First-principles data

Task: estimate the r²SCAN+rVV10 result for AgGa$_{2}$AsSe$_{2}$ (No. 119).
Answer: mass density 5.57 g/cm3, signed distance to the hull of all other phases (positive above) 24 meV/atom and energy of cohesion 3.42 eV per atom

Q: What does Boltzmann equation in the hybrid HSE06 give for rock-salt BaO (Fm-3m) (temperature: 600)?
A: The average phonon linewidth-to-frequency ratio at 600 K from the Boltzmann transport equation with HSE06 is 28.21 %.

Q: What does r²SCAN+rVV10 with the gap of HSE06, with independent particles give for AgTaWO$_{6}$ (No. 146)?
A: The k (film, λ = 633 nm) is 0.00 and the optical constant n of the film at a wavelength of 633 nm is 2.40.

Task: estimate the r²SCAN+rVV10 result for Bi4O5Cl2 (P21/c).
Answer: calculated VBM–CBM gap 3.4 eV
Measurements on Bi4O5Cl2 (phase not stated) find an optical gap of 2.38 eV (powder, direct, Tauc plot, UV-vis diffuse reflectance).

Q: What does r²SCAN, with independent particles give for Mg$_{5}$NbRh$_{6}$ (No. 65)?
A: The k (film, λ = 193 nm) is 1.80 and the optical constant n of the film at a wavelength of 193 nm is 1.08.

Task: estimate the r²SCAN+rVV10 result for Tb$_{2}$OCl$_{3}$ (No. 12) (remark: 4f levels left out).
Answer: calculated smallest direct gap 1.45 eV

Task: estimate the DFT (r2SCAN) result for CuCd$_{4}$Se$_{5}$ (No. 119) (remark: the magnetic order is undecided).
Answer: site magnetic moment (max.) 0.32 μ_B, μ$_{0M}$ 0.00 T, magnitude of the spin polarization at the Fermi level 0.00 % and ferromagnetic stabilization energy relative to the lowest competing magnetic order -1 meV per magnetic atom

Q: What does r²SCAN+rVV10, with independent particles give for Pd7InAs2 (I4/mmm)?
A: The k (film, λ = 193 nm) is 1.39, the optical constant n of the film at a wavelength of 193 nm is 1.58 and the film thickness required to reach an optical density of 3 at 193 nm is 78 nm.

Q: What does r²SCAN, for the best-conducting or the mean polarisation give for iron distannide (FeSn$_{2}$) (No. 140) (remark: above a zero of ε1 at 0.34 eV that is too damped to count)?
A: The energy of the first plasmon for the polarisation of highest conductivity or averaged over polarisations is 15.14 eV.

Task: estimate the the Boltzmann equation for a metal (r²SCAN, scaled by Ziman's formula, with PBEsol's spin-orbit correction) result for TiTa$_{6}$Mo$_{5}$ (No. 65).
Answer: resistivity due to phonon scattering at 77 K, calculated with Ziman's formula 3.25 uOhm cm

Q: What does DFT (r2SCAN) give for the (001) surface of CuPdSbS3 (P212121)?
A: The ionization potential is 5.3 eV.

Task: estimate the DFT (r2SCAN) result for a (1 0 0) slab of Tb$_{4}$RuTe (No. 62).
Answer: specific surface energy 0.9 J m⁻²

Q: What does DFT (r2SCAN) give for a (30$\bar{3}$2) slab of ScAlSi (No. 189)?
A: The specific surface energy is 1.2 J m⁻².

Q: What does DFT (r2SCAN) give for AlB2-type uranium disilicide?
A: The incompressibility is 104 GPa.

Q: What does r²SCAN+rVV10 give for Li$_{3}$YIn$_{4}$ (No. 166)?
A: The E$_{form}$ is -0.4 eV per atom.

Q: What does DFT (r2SCAN) give for TiTaSi (No. 70)?
A: The current spin polarisation (positive for majority spin) is 0.00 %, the smallest principal value of the plasma frequency tensor is 2.05 eV, the max. eigenvalue of the ω$_{p}$ tensor is 3.95 eV, the ρλ product is 15.6 10⁻¹⁶ Ω m², the ρ$_{0λ}$ along the optimal transport axis is 11.2 10⁻¹⁶ Ω m² and the highest ρλ among the transport axes is 34.1 10⁻¹⁶ Ω m².

Task: estimate the Boltzmann equation in r²SCAN+rVV10 result for CuMg$_{2}$AlSe$_{4}$ (No. 121).
Answer: r2SCAN BTE coherent share of κ$_{lat}$ at 300 K 2.00 %, ratio of maximum to minimum directional lattice thermal conductivity at 300 K from the Boltzmann transport equation with the r2SCAN functional 1.02, smallest eigenvalue of the κ$_{L}$ tensor at 300 K (r2SCAN-BTE) 5.84 W m⁻¹ K⁻¹, average frequency-normalised phonon linewidth at 300 K (Boltzmann transport, r2SCAN) 1.50 % and r2SCAN BTE lattice thermal conductivity at 300 K, averaged over x, y and z 5.93 W m⁻¹ K⁻¹

Q: What does hybrid DFT (HSE06) give for Ba2PrInSe5 (Cmc21)?
A: The averaged effective mass of the heavier carrier type with the HSE06 hybrid functional is 0.883 m₀.

Q: What does DFT (r2SCAN) give for ScHfSb (I4/mmm)?
A: The shear modulus is 45 GPa and the E-modulus is 117 GPa.

Task: estimate the r²SCAN, intrinsic part, bands filled at 300 K result for Cu$_{2}$SnTe$_{3}$ (No. 44).
Answer: r2SCAN spin Hall conductivity with spin polarization parallel to the spin current 84 ħ/e S/cm and r2SCAN SHC 71 ħ/e S/cm

Q: What does DFT (r2SCAN) give for V$_{5}$AlC$_{2}$ (No. 71)?
A: The r2SCAN resistivity of a square wire of width 8 nm at 300 K, including any spin-orbit correction is 39.8 uOhm cm, the τ$_{Drude}$ (300 K, r2SCAN, SOC-corrected where applicable) is 12.7 fs, the phonon-limited resistivity at 77 K from the Ziman formula (r2SCAN, including any spin-orbit correction) is 2.76 uOhm cm, the plasma frequency (r2SCAN, with any SOC correction) is 3.36 eV, the r2SCAN phonon-limited temperature coefficient of resistivity α at 300 K with any correction for spin-orbit coupling is 0.421 % per K and the ρ$_{max}$/ρ$_{min}$ over directions (r2SCAN, SOC-corrected where applicable) is 1.94.

Task: estimate the DFT (r2SCAN) result for TaPd$_{3}$ (No. 221).
Answer: mean atomic volume 15 Å³ per atom
Measurements on TaPd3 (I4/mmm) find a volume of 15.01 Å³/atom (diffraction).

Q: What does r²SCANh give for Hf2TiO6 (P42/mnm)?
A: The E$_{form}$ is -3.6 eV per atom.

Q: What does DFT (r2SCAN) give for TaRu3 (Pm-3m)?
A: The mass density is 13.85 g/cm3, the signed distance to the hull of all other phases (positive above) is 65 meV/atom, the energy of cohesion is 6.91 eV per atom and the DOS at the Fermi level is 1.02 per eV per atom.